compound; symmetry; case; functional; atomic volume [Å³/atom]; experiment
TiCo6Ge3Si3; P3m1, #156; -; GGA-PBE; 12; -
AgGaOS; R3m; -; GGA-PBE; 15; -
zirconium titanium silicide (ZrTi3Si4); Pm, #6; -1% [010] uniaxial strain; GGA-PBE; 16; -
BiSbSe2Te; R3m, #160; -; SevenNet-l3i5+D3(BJ) (machine-learned potential); 29; -
lead aluminum zirconium oxide (PbAl2ZrO6); P4/mmm, #123; -; PET-OMat-S+D3(BJ) (machine-learned potential); 10; -
MgCd2O3; Imm2; -; GGA-PBEsol; 15; -
chromium tungsten molybdenum nitride (Cr2WMoN4); P3m1, #156; -1% (0001) biaxial strain; SevenNet-l3i5 (machine-learned potential); 9; -
Ru-Ni-Ti compound RuNiTi2; P4/mmm, #123; -; RPBE; 14; -
alpha-B6O; -; -; LDA; 7; volume 7.34 Å³/atom (diffraction)
lead titanium oxide (PbTiO3); Amm2, #38; -; PET-OMAD-S (machine-learned potential); 12; PbTiO3 (P4mm): volume 12.62 Å³/atom (298 K, diffraction)
WMoSe3Te; P3m1, #156; -0.75% [1-100] uniaxial strain; LDA; 20; -
copper iodide (CuI); P3m1, #156; +2% (0001) biaxial strain; MACE-MPA-0+D3(BJ) (machine-learned potential); 26; unstrained CuI (F-43m): volume 29.08 Å³/atom (diffraction)
LuInSi2O7; C2; -; GGA-PBE; 13; -
omeiite (OsAs2); Pnnm; -; r²SCAN; 17; volume 16.66 Å³/atom (298 K, diffraction)
WMo3O8; Cmmm; -; revPBE; 11; -
tungsten molybdenum oxide (W3MoO12); P4, #75; -2% (001) biaxial strain; GGA-PBEsol; 13; -